| Crystal | Space group | System | Method | Remark | Result | experiment |
|---|---|---|---|---|---|---|
| BaLaTe2 (barium lanthanum telluride) | No. 12 | - | HSE06 | - | average DOS within approximately ±0.4 eV of the Fermi level 0.415 states/eV per atom | - |
| YInAl2N4 (yttrium indium aluminum nitride) | No. 82 | biaxially strained by +4.5% in the (001) plane, cell otherwise fixed | r²SCAN | - | average nearest-neighbor distance ⟨dNN⟩ 2.041 Å; shortest bond length from Y to its first coordination sphere 2.313 Å; longest Y bond length in the first coordination shell 2.313 Å | - |
| Ba2ScBiO6 | R-3 | - | r²SCAN | doubtful | formation energy -2.68 eV atom⁻¹ | - |
| Zr4C2SbTe | No. 187 | - | PET-OMat-S (machine-learned potential) | - | average volume per atom 18.2 Å^3/atom | - |
| trigonal BaSi2 | - | under biaxial strain of -1.5% in the (0001) plane | HSEsol | - | average volume per atom 24.2 Å^3/atom | unstrained BaSi2 (P-3m1): volume = 25.20 Å³/atom (diffraction) |
| intermetallic RuSn | No. 221 | - | HSE06 | - | average volume per atom 16.2 Å^3/atom | - |
| intermetallic PtAu5 | No. 65 | - | EAM (force field) | - | softest optical mode frequency at q = 0 (negative if unstable) 65.09 cm^-1 | - |
| Yb2ScInO (ytterbium scandium indium oxide) | No. 123 | - | PBEsol | - | average DOS within approximately ±0.2 eV of the Fermi level 3.486 states/eV per atom; GH 56.41 GPa; E_VRH 137.3 GPa; elastic stiffness constant C11 157.3 GPa; elastic stiffness constant C12 25.92 GPa; elastic stiffness constant C13 56.16 GPa | - |
| Al2In3N3P2 | No. 160 | - | r²SCAN | without LO-TO splitting | maximum zone-center phonon frequency (no LO-TO splitting) 724 cm^-1 | - |
| intermetallic BaCa2Mg | No. 123 | - | vdW-DF-cx | - | average DOS within approximately ±0.2 eV of the Fermi level 1.367 states/eV per atom; mean magnitude of the group velocity on the Fermi surface 2.561 10⁵ m/s | - |
| LaNiSb (lanthanum nickel antimonide) | No. 216 | - | PBEsol | - | calculated density 7.640 g/cc; average nearest-neighbor distance ⟨dNN⟩ 2.825 Å; lattice parameter a 6.524 Å; mean distance d_avg of the 4 nearest atoms from the La site 2.825 Å | - |
| V2Zr2C3Si | No. 44 | using the Zr2Ta2C3Si cell parameters | r²SCAN | - | average DOS within approximately ±0.2 eV of the Fermi level 0.469 states/eV per atom | - |
| intermetallic CaMg2Bi2 | No. 164 | under biaxial strain of -0.75% in the (0001) plane | PBEsol+D3 | - | theoretical minimum vertical band gap 0.646 eV | - |
| ZnHg2Te3 (zinc mercury telluride) | No. 24 | - | PBEsol | - | average DOS within approximately ±0.4 eV of the Fermi level 0.069 states/eV per atom | - |
| Sr4SbTe2Cl | No. 139 | under biaxial strain of +1.2% in the (100) plane | SevenNet-0+D3(BJ) (machine-learned potential) | - | average volume per atom 36.1 Å^3/atom | - |
| ordered Ge1.5Sn1.5C | No. 8 | - | BLYP | - | average DOS within approximately ±0.2 eV of the Fermi level 0.126 states/eV per atom | - |
| MgLaAgIn | F-43m | - | PET-OMAD-S (machine-learned potential) | - | compression modulus 53 GPa | - |
| YSc3O8 (yttrium scandium oxide) | No. 8 | - | MACE-MPA-0 (machine-learned potential) | - | GH 62.22 GPa; E_VRH 166.1 GPa; Voigt-Reuss-Hill Poisson ratio ν_VRH 0.335; longitudinal sound speed in the polycrystalline material 7.708 km s⁻¹; transverse elastic wave velocity in the polycrystal 3.839 km s⁻¹; elastic Debye temperature θD 567.7 K | - |
| WVC2 | Pmm2 | - | HSE06 | without LO-TO splitting | maximum zone-center phonon frequency (no LO-TO splitting) 653 cm^-1 | - |
| TiCuZnSn | Pmmm | - | optB88-vdW | - | average DOS within approximately ±0.2 eV of the Fermi level 0.452 states/eV per atom; mean magnitude of the group velocity on the Fermi surface 4.504 10⁵ m/s | - |
| GaIn2AsSb2 | No. 115 | - | LDA | - | formation energy -0.14 eV atom⁻¹ | - |
| ordered AlP0.4As0.6 | No. 119 | under biaxial strain of +1% in the (110) plane | GFN1-xTB (tight binding) | - | average volume per atom 21.7 Å^3/atom | - |
| intermetallic SrCo2Al3 | No. 191 | - | PBEsol | doubtful | average DOS within approximately ±0.2 eV of the Fermi level 0.693 states/eV per atom | - |
| ZnAsS3 | C2/m | on the lattice of ZnPS3 | rVV10 | - | softest optical mode frequency at q = 0 (negative if unstable) 36.97 cm^-1 | - |